Crystal & Symmetry & System & Method & Volume per atom [Å³ per atom] & experiment \\
\hline
LaAg2Al2 & I4/mmm & at 6 GPa & OFR2 & 19.7 & - \\
O1-NiO2 & - & - & r2SCAN+D3(BJ) & 9.8 & - \\
CsInTe2 & I-4m2, No. 119 & - & DFT-PBEsol & 38.9 & CsInTe2 (C2/c): volume = 42.56 Å³/atom (293 K, diffraction) \\
HfPdCuIn & F-43m & - & DFT-PBEsol & 16.5 & - \\
ordered InP0.5Sb0.5 & R3m, No. 160 & - & DFT-PBEsol & 29.8 & - \\
Li2PdSb & F-43m, No. 216 & - & DFT-PBEsol & 15.6 & - \\
Ba3MgSe4 & Pm-3m, No. 221 & - & vdW-DF3-opt1 & 32.8 & - \\
orthorhombic PtSi & Pnma & - & DFT-r2SCAN & 15.1 & volume = 14.79 Å³/atom (diffraction) \\
Sc3CuZn3Si2 & P-62m, No. 189 & - & DFT-PBEsol & 15.8 & - \\
AgSn2Te3 & Immm, No. 71 & under uniaxial strain of +2% in the [010] direction & DFT (LDA) & 27.9 & - \\
TaNb5S6 & P-31m, No. 162 & +2% biaxial strain parallel to (0001) & DFT (LDA) & 15.4 & - \\
AlNi & Cmmm & - & SevenNet-0 (machine-learned potential) & 14.0 & AlNi (Pm-3m): volume = 11.96 Å³/atom (diffraction) \\